Within HSE03, GeSi$_2$N$_4$ (Pm) is found to have a calculated widest gap near the Fermi level of 5.000 eV and a calculated gap between filled and empty levels of 5.000 eV.

Within DFT-PBE, cubic Hf$_3$N$_4$ (I$\bar{4}$3d) is found to have a calculated widest gap near the Fermi level of 1.056 eV and a calculated gap between filled and empty levels of 1.056 eV. As measured, it has a band gap of 2.05 eV (soft X-ray absorption and emission spectroscopy).

Within hybrid DFT (HSE06), wurtzite CdS (P6$_3$mc) (under -0.8% of biaxial strain in the (0001) plane) is found to have a calculated widest gap near the Fermi level of 2.143 eV and a calculated gap between filled and empty levels of 2.143 eV. In the lab, unstrained CdS (P63mc) shows a band gap of 2.42 eV.

Within DFT-PBE, a neutral missing silicon atom (site 2 of 2) in YSi$_2$TaO$_8$ (I$\bar{4}$m2) (36-atom cell) is found to have a calculated widest gap near the Fermi level of 2.837 eV and a calculated gap between filled and empty levels of 0.000 eV.

Within DFT-PBE, a neutral lithium interstitial defect in Sn$_2$GeSiO$_8$ (Cmm2) (24-atom cell) is found to have a calculated widest gap near the Fermi level of 1.767 eV and a calculated gap between filled and empty levels of 0.000 eV.

Within PBEsol+D3(BJ), Te5Se7 (P1) is found to have a calculated widest gap near the Fermi level of 0.296 eV and a calculated gap between filled and empty levels of 0.296 eV.

Within DFT-PBE, a neutral missing lithium atom in LiAgO (P$\bar{4}$2m) (24-atom cell) is found to have a calculated widest gap near the Fermi level of 0.891 eV and a calculated gap between filled and empty levels of 0.000 eV.

Within DFT (LDA), WMoS2Se2 (Pm) is found to have a calculated widest gap near the Fermi level of 0.750 eV and a calculated gap between filled and empty levels of 0.750 eV. When WMoS2Se2 (alloy, P63/mmc) is measured, the optical gap is 1.74 eV (nanostructure, UV-Vis absorbance).

Within HSE06@PBE, InGaN2 (P-4m2) is found to have a calculated widest gap near the Fermi level of 1.351 eV and a calculated gap between filled and empty levels of 1.351 eV. As measured, In0.5Ga0.5N (alloy, wurtzite, P63mc) has a band gap of 1.75 eV (film, 295 K, optical absorption).

Within DFT-PBEsol, Zr substituting for Sc in Sc2InAl2N5 (R-3m) (12.5% Zr) is found to have a calculated widest gap near the Fermi level of 1.241 eV and a calculated gap between filled and empty levels of 0.000 eV.

Within PBE0@PBE, S substituting for Se (site 2 of 2) in AlSe (P-6m2) (1 in 16) is found to have a calculated widest gap near the Fermi level of 2.553 eV and a calculated gap between filled and empty levels of 2.553 eV.

Within DFT-PBE, scandium on the indium site in InGa$_3$Al$_2$N$_6$ (P$\bar{4}$m2) (1 in 4) is found to have a calculated widest gap near the Fermi level of 1.602 eV and a calculated gap between filled and empty levels of 1.602 eV.

Antimony on the titanium site (site 3 of 3) in ordered Hf$_{0.25}$Ti$_{0.75}$O$_2$ (Cm) (11.1% Sb) was studied in WC, where its calculated widest gap near the Fermi level equals 2.688 eV and its calculated gap between filled and empty levels equals 0.000 eV.

A neutral Te-on-Zn antisite in Hg2ZnTeS2 (Cm) (30-atom cell) was studied in HSE06+D3(BJ) (remark: doubtful), where its calculated widest gap near the Fermi level equals 0.593 eV.

Within DFT-PBEsol, fluorine on the oxygen site in ilmenite-type LiAsO$_3$ (1 in 24) is found to have a calculated widest gap near the Fermi level of 2.305 eV and a calculated gap between filled and empty levels of 0.296 eV.

Al substituting for Ga in spinel CdGa2O4 (Fd-3m) (1 in 8) was studied in PBE0@PBE, where its calculated widest gap near the Fermi level equals 3.885 eV and its calculated gap between filled and empty levels equals 3.885 eV. When undoped CdGa2O4 (Fd-3m) is measured, the band gap is 3.5 eV (powder, diffuse reflectance).

A neutral titanium self-interstitial in LT-TiPtGe (48-atom cell) was studied in DFT (LDA) (remark: doubtful: the moment doesn't fit the electron count, so bands are partly filled on this k-mesh), where its calculated widest gap near the Fermi level equals 0.612 eV and its calculated gap between filled and empty levels equals 0.000 eV.

Within DFT (r2SCAN), a neutral Al-on-As antisite in zinc-blende AlAs (F-43m) (32-atom cell) is found to have a calculated widest gap near the Fermi level of 0.747 eV and a calculated gap between filled and empty levels of 0.000 eV. Experiment gives undoped AlAs (F-43m) a band gap of 2.23 eV.

In substituting for Ga (site 3 of 5) in Ga5PAs4 (Cm) (1 in 15) was studied in HSE06@PBE, where its calculated widest gap near the Fermi level equals 1.360 eV and its calculated gap between filled and empty levels equals 1.360 eV. When undoped GaP0.2As0.8 (alloy, F-43m) is measured, the band gap is 1.65 eV (300 K, direct, electroreflectance).

Ca$_4$ZnO$_5$ (I4/m) was studied in LAK, where its calculated widest gap near the Fermi level equals 3.765 eV and its calculated gap between filled and empty levels equals 3.765 eV.

Within hybrid DFT (HSE06), Sn substituting for Sb (site 1 of 3) in a sheet of BiSb3Se6 (1 in 6) is found to have a calculated widest gap near the Fermi level of 0.324 eV and a calculated gap between filled and empty levels of 0.000 eV.

Within HSEsol, ordered W$_{0.75}$Mo$_{0.25}$Se$_2$ (Imm2) is found to have a calculated widest gap near the Fermi level of 1.369 eV and a calculated gap between filled and empty levels of 1.369 eV.

Al$_4$SiO$_8$ (C2/m) was studied in HSE06@PBE, where its calculated widest gap near the Fermi level equals 6.579 eV and its calculated gap between filled and empty levels equals 6.579 eV. In the lab, Al4SiO8 (mullite, Pbam) shows a band gap of 7.7 eV (single crystal, 2:1-mullite).

CsKBr2 (R-3m) was studied in HSE06@PBE, where its calculated widest gap near the Fermi level equals 5.329 eV and its calculated gap between filled and empty levels equals 5.329 eV.